Computed values

| compound | space group | functional | result | experiment |
|---|---|---|---|---|
| rhombohedral Mn$_4$S$_8$Sr | R$\bar{3}$m | r2SCAN | d ln μ/d ln V of the magnetic moment μ 0.41; K 37.2 GPa | - |
| hexagonal Mg$_6$Sc$_2$Y | P6/mmm | r2SCAN | L* 84; color coordinate a* 0.00; CIE b* 10; chroma in the CIE L*a*b* colour space 10 | - |
| monoclinic CaWO$_4$ (calcium tungstate) | P2$_1$/c | HSE06 | computed bandgap 2.54 eV | - |
| Ba3P6O6N8 | P-3 | HSE06 | computed bandgap 6.02 eV | - |
| monoclinic FeGa$_2$O$_6$V | C2/c | r²SCAN+U | distance to the convex hull 43 meV atom⁻¹; D$_{calc}$ 5.18 g/cm3 | - |
| monoclinic Cs$_2$Nd$_2$PaSe$_6$ | C2/m | r²SCAN+rVV10 | m$_n$* at 18° to the bc-plane normal 1.1 m₀; b-axis electron effective mass 1.3 m₀; effective electron mass at 18° to the c direction 1.8 m₀ | - |
| monoclinic Al(OH)$_2$I·2H$_2$O | C2/c | r2SCAN | r2SCAN band gap before spin-orbit correction 4.95 eV | - |
| Sc2I3 | C2/m | r²SCAN+rVV10 | formation energy from the elements -1.18 eV/atom | - |
| Sr2HfS4 | Pbam | GW (G0W0 from r²SCAN) | computed E$_g$^dir 2.98 eV; Z(VBM) 0.77; quasiparticle weight at the conduction band minimum 0.79; computed SOC-corrected band gap 2.97 eV; computed lowest direct bandgap including spin-orbit interaction 2.97 eV | - |
| triclinic K$_2$O$_{26}$PdS$_8$ | P$\bar{1}$ | r²SCAN shifted to the HSE06 gap | principal refractive index at 589 nm (47° from a) 1.57; principal refractive index at 589 nm (17° from b) 1.63; refractive index at 589 nm at 43° to the c axis 1.65 | - |
| KSrAsCl6 | P312 | r²SCAN+rVV10 | mean energy of the filled chlorine 3p states measured from the valence band edge -1.77 eV | - |
| rhombohedral Fe$_7$Ga$_2$Sc$_3$ | R$\bar{3}$m | r2SCAN | volume magnetization μ$_{0M}$ 0.86 T; spin polarization at the Fermi level -26 % | - |
| monoclinic AuGaSr$_2$ | P2$_1$/m | r2SCAN | density of states at the Fermi level 0.65 per eV per atom | - |
| orthorhombic GdCo$_2$CmO$_6$ | Pmc2$_1$ | r²SCAN+U | b-axis electron effective mass 0.91 m₀; electron effective mass along c 1.1 m₀; conduction-band effective mass along a 2.0 m₀ | - |
| tetragonal Cd$_4$Pt$_2$Sr | P4$_2$/mnm | r2SCAN | V$_{zz}$(Sr) -2.48 ×10²¹ V/m²; strontium electric field gradient (EFG) asymmetry parameter 0.84; abs(C$_Q$) for Sr 18.3 MHz; highest pure quadrupole resonance frequency of strontium 2.86 MHz; V$_{zz}$(Cd) 11.8 ×10²¹ V/m²; cadmium electric field gradient (EFG) asymmetry parameter 0.45 | - |
| γ-aluminum oxyhydroxide | Cmc2$_1$ | r²SCAN+rVV10 | G 76.8 GPa; E 189 GPa; negative ratio of transverse to axial strain 0.23; D$_{calc}$ 3.14 g/cm3; K 103 GPa; elastic anisotropy (universal index) 4.0 | AlO(OH) (Pmn21): shear modulus 145.2 GPa (single crystal, Brillouin scattering); AlO(OH) (phase not stated): density 3.01 g/cm³; AlO(OH) (phase not stated): bulk modulus 134 GPa |